Calculated properties

Formula  Space group  Case  Theory  Remark  Result  expt.
Ca<sub>2</sub>Ag<sub>3</sub>Au<sub>5</sub>P<sub>4</sub>  Pm  -  PET-MAD-S 1.6 (machine-learned potential)  doubtful: the cell and its end members may not have kept one structure  energy of mixing from CaAg4P2 and CaAu4P2 in the P42/mnm structure -11.36 meV/atom  -
SmOF(010) slab  Pnma  3.7 Å film  r²SCAN  -  electron affinity 4.65 eV  -
Hf<sub>5</sub>NbFe<sub>4</sub>(101) slab  P4/mmm  9.2 Å film  PBEsol  doubtful  net magnetic moment 0.13 μB per atom  -
CaMgYZn  F-43m  (110) surface, 5.2 Å film  MS1  -  density of states within about 0.2 eV of the Fermi level 0.645 states/eV per atom  -
PuIr2  Fd-3m  La substituting for Pu, 1 in 8  PBEsol  -  lattice constant a 7.500 Å; mean distance from the doped site to its 16 nearest neighbours 3.187 Å; change in volume per atom 0.882 %  -
Y<sub>2</sub>OBr<sub>2</sub>  C2/m  freestanding sheet, 1 layer  rVV10  -  formation energy -2.43 eV per atom  -
ScHfRhZn  P4mm  -  r²SCAN  -  formation energy -0.65 eV per atom  -
LaCuO3  P21/c  (001) surface, 12.5 Å film  HISS  -  calculated band gap 3.31 eV  -
InCrO<sub>2</sub>(11-20) slab  R-3m  9.0 Å film  r²SCAN  -  largest spin moment on one atom 2.578 μB  -
Ti<sub>3</sub>TaCo<sub>8</sub>  P-4m2  Zr<sub>Ti</sub> (next to 12 Co, 2 Ta and 2 Ti), 1 in 6  PBEsol  -  density of states within about 0.4 eV of the Fermi level 1.380 states/eV per atom; spin polarisation near the Fermi level -4.19 %; largest spin moment on one atom 0.136 μB  -
UCaO<sub>4</sub>  R-3m  v<sub>Ca</sub><sup>×</sup>, 24-atom cell  M06-SX  -  calculated widest gap near the Fermi level 3.223 eV; calculated gap between filled and empty levels 0.058 eV; net spin moment of the cell 2 μB; largest spin moment on one atom 0.290 μB  -
NbSe<sub>2</sub>Cl<sub>2</sub>  P-1  -  r2SCAN+D3(BJ)  -  lattice constant a 6.347 Å; lattice constant b 6.539 Å; lattice constant c 7.292 Å  a = 6.35, b = 6.538, c = 7.261 Å (diffraction structure determination, on the paper's own axes)
Ta2Nb3VC3  P3m1  -  WC  -  density of states within about 0.4 eV of the Fermi level 0.469 states/eV per atom  -
ZnAlAsSe  R3m  -  MACE-MPA-0 (machine-learned potential)  -  volume 23.5 Å³ per atom  -
YTi2Pd9  P4/mmm  Pt substituting for Pd (site 4 of 4), 1 in 18  vdW-DF2  doubtful: it includes the strain energy of another functional's geometry  substitution energy -0.34 eV  -
Ti<sub>2</sub>IrGe<sub>2</sub>(100) slab  P4/mnc  6.4 Å film  SOGGA  -  work function 3.83 eV  -